Simulation summary

According to DFT (PBEsol), S_Br in tetragonal PbFBr in P4/nmm, No. 129 (1 in 8) has a net spin magnetic moment per cell of 1 μ_B and a maximum local spin moment of 0.610 μ_B.
According to DFT-LDA, an isolated sheet of monoclinic ordered WS1.5Se0.5 in Pm, No. 6 (1 layer) has an electron effective mass of 0.26 m_0.
According to PET-OMat-S (machine-learned potential), Ge_Ga in cubic Cr3Ga in Pm-3n, No. 223 (1 in 8) has a ΔE_sub of -0.61 eV.
At the PET-OMAD-S+D3(BJ) (machine-learned potential) level, the (100) surface of CdZn4SSe4 in Imm2 (8.2 Å film) shows a surface energy σ of 0.65 J m⁻².
At the DFT (PBE) level, L10 NiFe in P4/mmm, No. 123 shows a ΔH_f of -0.06 eV atom⁻¹.
At the PBE0@PBE level, Ge_P in orthorhombic MgCdPCl in I212121, No. 24 (1 in 8) (remark: doubtful) shows a theoretical width of the largest electronic gap close to E_F of 1.909 eV.
Experiment gives SiO2 (P42/mnm) an optical gap of 8.75 eV (single crystal, 290 K, optical absorption threshold). According to DFT (PBE), stishovite (silica) has a theoretical bandgap of 5.55 eV.
Experimentally, NaCl (Fm-3m) has a volume of 22.43 Å³/atom (298 K, diffraction). At the PET-OMat-S (machine-learned potential) level, sodium chloride shows a volume of 23.1 Å3/atom.
In experiments on AgGaS2 (I-42d), the volume is 21.15 Å³/atom (diffraction). According to PBEsol+D3, chalcopyrite silver gallium sulfide has a volume of 20.6 Å3/atom.
At the PBEsol+SOC level, an isolated sheet of SnHfO3 shows a theoretical bandgap of 3.40 eV.
According to DFT (PBEsol), neutral Mg_Al (4-fold site) in orthorhombic magnesium aluminate in Imma, No. 74 (28-atom cell) (remark: doubtful) has a net spin magnetic moment per cell of 0.499 μ_B and a maximum local spin moment of 0.152 μ_B.
At the DFT (PBE) level, orthorhombic W2MoSi6 in C222, No. 21 (remark: doubtful) shows a polycrystalline shear modulus in the Voigt-Reuss-Hill approximation of 148.9 GPa, an E_Hill of 363.2 GPa, a Poisson's ratio (Voigt–Reuss–Hill average) of 0.220, a v_L (polycrystal) of 6.952 km/s, an isotropic aggregate V_S of 4.166 km/s and a θ_D from elastic constants of 574.9 K.
According to optB86b-vdW, neutral H_i in B1 zirconium nitride (32-atom cell, N-rich) (remark: doubtful: it includes the strain energy of another functional's geometry) has a defect formation enthalpy ΔH_f of 1.36 eV.
According to mBJ, neutral S_Se in rhombohedral Cd4SSeTe2 in R3m, No. 160 (32-atom cell) has a theoretical width of the largest electronic gap close to E_F of 1.229 eV and a theoretical E_LUMO − E_HOMO of 1.229 eV.
At the MACE-MPA-0 (machine-learned potential) level, tetragonal GaAl2PAs2 in I-4m2, No. 119 shows a volume of 22.5 Å3/atom.
According to DFT (PBEsol), Nb2CN in P4/mmm (remark: doubtful: the cell and its end members may not have kept one structure) has an alloy formation enthalpy from the Fm-3m parent compounds NbC and NbN of -6.811 meV per atom.
At the rev-vdW-DF2 level, Se_Cl in CdCl2-type nickel chloride (under -2% of biaxial strain in the (0001) plane, 7.14% Se) shows a net spin magnetic moment per cell of 13 μ_B and a maximum local spin moment of 1.407 μ_B.
According to DFT (PBEsol), the (11-20) face of rhombohedral Y2ScInN4 in R-3m, No. 166 (6.7 Å film) has an electron affinity (EA) of 2.25 eV.
According to revPBE, the (010) face of orthorhombic CrZn2Te3 in Imm2, No. 44 (19.8 Å film) has a near-Fermi-level density of states (DOS, window half-width ≈ 0.2 eV) of 0.446 states/eV per atom, a spin polarisation near the Fermi level of 100 % and a maximum local spin moment of 3.395 μ_B.
According to r2SCAN meta-GGA, CaAg in P4/mmm (remark: doubtful: the cell and its end members may not have kept one structure) has a mixing energy relative to Ca and Ag in the Fm-3m structure of -280.0 meV per atom.
At the DFT (PBEsol) level, the (010) face of orthorhombic TiNb2N3 in Cmcm, No. 63 (7.6 Å film) shows a surface energy σ of 2.41 J m⁻².
In the lab, undoped BaZrO3 (Pm-3m) shows a band gap of 4.93 eV (powder, diffuse reflectance). At the HSE06 hybrid DFT level, Sc_Zr in tetragonal barium zirconate in I4/mcm, No. 140 (1 in 6) shows a theoretical width of the largest electronic gap close to E_F of 4.108 eV, a theoretical E_LUMO − E_HOMO of 0.000 eV and a maximum local spin moment of 0.100 μ_B.
At the HSE06@PBE level, In2AlGaO6 in R3 shows a theoretical bandgap of 3.68 eV.
At the PET-OMAD-S+D3(BJ) (machine-learned potential) level, the (010) face of monoclinic zinc germanium nitride in P21/c, No. 14 (6.4 Å film) shows a surface energy σ of 1.71 J m⁻².
According to r2SCAN+D3(BJ), an isolated sheet of orthorhombic zirconium pentatelluride in Cmcm, No. 63 (1 layer) has an average nearest-neighbor distance of 2.886 Å, a thickness excluding van der Waals radii of 5.415 Å, a lattice parameter a of 4.033 Å and a b of 13.72 Å.
At the optB88-vdW level, the (010) face of orthorhombic TaNbAsP in Imm2, No. 44 (6.8 Å film) shows an E_vac − E_F of 4.58 eV.
At the DFT (PBEsol) level, a neutral Ir interstitial in anatase IrO2 in I41/amd (30-atom cell, O-rich) shows a defect formation enthalpy ΔH_f of 5.74 eV.
According to DFT (PBEsol), Se_Sb (next to 3 B and 1 Ga) in rhombohedral GaBSb2 in R3m, No. 160 (1 in 14) has a lattice parameter a of 4.007 Å, a length of lattice vector c of 19.80 Å, a ⟨d_NN⟩ (dopant site, 4-fold coordination) of 2.603 Å and an atomic volume change ΔΩ/Ω_0 of 0.460 %.
According to DFT-LDA, neutral Cu_i in rhombohedral copper aluminum ditelluride in R3m, No. 160 (28-atom cell) has a near-Fermi-level density of states (DOS, window half-width ≈ 0.4 eV) of 0.159 states/eV per atom.
According to DFT (PBEsol), Pd_Ni in orthorhombic nickel trialuminide in Cmmm, No. 65 (25% Pd) has a lattice parameter a of 5.236 Å, a b of 7.553 Å, a length of lattice vector c of 2.869 Å, a ⟨d_NN⟩ (dopant site, 12-fold coordination) of 2.755 Å and an atomic volume change ΔΩ/Ω_0 of 2.039 %.
According to DFT (PBEsol), the (11-20) surface of B82-Zr2Al in P63/mmc (9.7 Å film) has a near-Fermi-level density of states (DOS, window half-width ≈ 0.2 eV) of 1.177 states/eV per atom.
According to PET-OMAD-S (machine-learned potential), hexagonal MoSeTe in P63mc, No. 186 (remark: doubtful: it includes the strain energy of another functional's geometry) has a ΔH_f of -0.46 eV atom⁻¹.